Computed values

GGA-PBEsol predicts that TiSiC2 (Pmc2_1) has a formation energy of -0.14 eV per atom.

SevenNet-l3i5 (machine-learned potential) predicts that the manganese cobalt aluminum boride MnCoAlB2 (Amm2) has a formation energy of -0.49 eV per atom.

r²SCAN predicts that intermetallic CrRh2Co (I4/mmm) has a formation energy of 0.02 eV per atom.

GGA-PBEsol predicts that Ba4C4BrCl (C2) has a formation energy of -0.77 eV per atom.

MACE-MPA-0 (machine-learned potential) predicts that SrGe2O5 (P-1) has a formation energy of -2.21 eV per atom.

SevenNet-l3i5 (machine-learned potential) gives SrMgTiPt2 (I-4m2) a formation energy of -0.78 eV per atom.

r²SCAN gives alpha-HGaO2 (Pnma) a formation energy of -1.72 eV per atom. As measured, it has a formation enthalpy of -705.1 kJ/mol (powder, from solubility measurements and heat-capacity entropy).

r²SCAN predicts that the beryllium cadmium mercury sulfide BeCdHg3S5 (P1) has a formation energy of -0.50 eV per atom.